First-principles data

## ordered ZnSe0.5Te0.5 [P3m1], -2% biaxial strain in the (10-10) plane
GGA-PBE results
calculated bandgap energy: 0.42 eV
measured: unstrained ZnSe0.5Te0.5 (alloy, F-43m): band gap 2.12 eV

## NbInC2 [P63mc], on the lattice of InVC2
HSE results
calculated bandgap energy: 0.90 eV

## hexagonal lanthanum oxide
GW (G₀W₀@PBE) results
calculated bandgap energy: 5.67 eV
measured: band gap 5.4 eV (single crystal, optical absorption edge)

## Zr2HfCN2 [P3m1]
vdW-DF-cx results
calculated bandgap energy: 0.00 eV

## InGaO3 [P63/mmc]
vdW-DF2 results
calculated bandgap energy: 0.65 eV
measured: InGaO3 (β-Ga2O3 type, C2/m): band gap 3.3 eV (approximate)

## ordered Sn0.5Ge0.5S [Cmc21]
HSE results
calculated bandgap energy: 1.36 eV

## Pb2SbNbO6 [Amm2]
GGA-PBEsol results
calculated bandgap energy: 1.85 eV

## ZnO [F-43m]
RPBE results
calculated bandgap energy: 0.84 eV
measured: band gap 3.27 eV (zinc blende)

## Ir3RuO8 [R-3], -0.8% biaxial strain in the (0001) plane
SCAN results
calculated bandgap energy: 0.00 eV

## Mg4H2O5 [P-3m1]
GW (G₀W₀@PBE) results
calculated bandgap energy: 6.95 eV

## ordered Sc0.75In0.125Al0.125N [P-42m]
DFT-LDA results
calculated bandgap energy: 2.14 eV

## β-Si3N4 [P63/m], started as P63
HSE06@PBE results
calculated bandgap energy: 5.79 eV
measured: Si3N4 (amorphous): band gap 5.0 eV (approximate value)

## InCdLa6C2 [P4/mmm], +1.6% biaxial strain in the (110) plane
GGA-PBE results
calculated bandgap energy: 0.00 eV

## cubic zirconium nitride, at 8 GPa
TPSS results
calculated bandgap energy: 0.00 eV
measured: ZrN (NaCl type, Fm-3m) at ambient pressure: band gap 0 eV (a metal, no gap)

## SnCdS3 [R3m]
PBE+D3 results
calculated bandgap energy: 0.00 eV

## ScY3O6 [R3]
PBE0 results
calculated bandgap energy: 6.86 eV